According to HSE06+D3, Ca(H2PO4)2·H2O in P-1, no. 2 has a net magnetic moment μ of 0.0 μ_B/atom.
At the hybrid DFT (HSE06) level, Cd2Zn2TeSe3 in C2, no. 5 shows a computed min. direct gap of 1.78 eV and a computed fundamental gap including spin–orbit effects of 1.61 eV.
According to DFT (r2SCAN), Sb2AsSe2 in C2/m, no. 12 has a formation energy from the elements of -0.2 eV per atom.
At the DFT (r2SCAN) level, Na2AgAs in Cmcm, no. 63 shows a V/N of 23 Å³/atom. Experiment gives Na2AgAs (C2221) a volume of 22.60 Å³/atom (diffraction).
At the DFT (r2SCAN) level, LuTaC2 in R-3m, no. 166 shows a bulk modulus B of 231 GPa.
According to DFT (r2SCAN), CaV3O8 in Cm has a V/N of 13 Å³/atom.
According to DFT (r2SCAN), Tl2ThTe3 in C2/m, no. 12 (temperature: 300, doping: 20) has a Fermi surface complexity factor at 300 K for an electron concentration of 10²⁰ cm⁻³ of 2.9, an n-type power factor anisotropy at 300 K (best-axis peak over worst-axis value at the same doping) of 1.7, a complexity factor (p-type, 10²⁰ carriers/cm³, 300 K) of 0.7 and a peak σS² along the most favourable axis relative to σS² along the least favourable axis at equal p-type doping (300 K) of 19.1.
At the hybrid DFT (HSE06) level, Ba4OCl6 in P63mc shows a V/N of 30 Å³/atom. Experiment gives it a volume of 29.31 Å³/atom (diffraction).
At the DFT (r2SCAN) level, Zr2CoP in P2_1/m, no. 11 shows a V/N of 17 Å³/atom.
At the hybrid DFT (HSE06) level, K2HgSiTe4 in I-42m, no. 121 shows a computed VBM–CBM gap of 1.4 eV.
At the DFT (r2SCAN) level, Ba10Gd4YCu15O35 in Pmmm, no. 47 shows a maximum magnetic moment on an individual atom of 6.88 Bohr magnetons, a μ_0M_s of 0.00 T, a magnitude of the spin polarization at the Fermi level of 0.00 % and an E(lowest non-FM order) − E(FM) of -66 meV per magnetic atom.
According to r²SCAN+DMFT at 600 K, Sr4Nb4O11 in P4/mmm, no. 123 has a share of the density of states projected onto magnetic ions at the poorer gap edge in dynamical mean-field theory (0 if there is no gap or a wide band sets it) of 0.00 %.
According to DFT (r2SCAN), Mg2ZnP2 in P3m1, no. 156 has a shear modulus of elasticity of 34 GPa and a tensile modulus of 89 GPa.
According to DFT (r2SCAN), SrInAl in Pnma, no. 62 has a ρ_calc of 4.64 g cm⁻³, an energy relative to competing phases of 17 meV/atom, a cohesive energy per atom of 3.04 eV per atom and an electronic density of states at the Fermi level N(E_F) of 0.21 per eV per atom.
At the DFT (r2SCAN) level, the (100) face of Y3Ga5O12 in Ia-3d, no. 230 (remark: may be polar) shows an E_surf of 1.7 J/m^2.
According to DFT (r2SCAN), the (103) face of HfVW in Imma, no. 74 has a WF of 3.9 eV.
At the DFT (r2SCAN) level, the (10-1) face of Cu2WO5 in C2/m, no. 12 shows an ionization potential (IP) of 6.8 eV.
At the r²SCAN+D4 level, pilsenite (Bi4Te3) shows a ρ_calc of 8.27 g cm⁻³, an energy relative to competing phases of -6 meV/atom and an electronic density of states at the Fermi level N(E_F) of 0.02 per eV per atom. When Bi4Te3 (R-3m) is measured, the density is 8.45 g/cm³ (pilsenite).
At the DFT (r2SCAN) level, Mn4Fe2Ga3 in C2/m shows a shear modulus of elasticity of 66 GPa and a tensile modulus of 167 GPa.
According to DFT (r2SCAN), MgTi5Ga3 in P63/mcm (remark: the magnetic order is undecided) has a maximum magnetic moment on an individual atom of 0.32 Bohr magnetons, a μ_0M_s of 0.00 T, a magnitude of the spin polarization at the Fermi level of 0.00 % and an E(lowest non-FM order) − E(FM) of -1 meV per magnetic atom.
According to hybrid DFT (HSE06), RuSi2 in Cmce, no. 64 has a computed VBM–CBM gap of 1.1 eV.
According to DFT (r2SCAN), TiVN in P4/nmm has a formation energy from the elements of -1.3 eV per atom.
At the DFT (r2SCAN) level, the (111) face of Ca6ZrO8 in Fm-3m, no. 225 shows an E_surf of 1.6 J/m^2.
According to DFT (r2SCAN), Nd3Ni2Al5 in Immm has a formation energy from the elements of -0.4 eV per atom.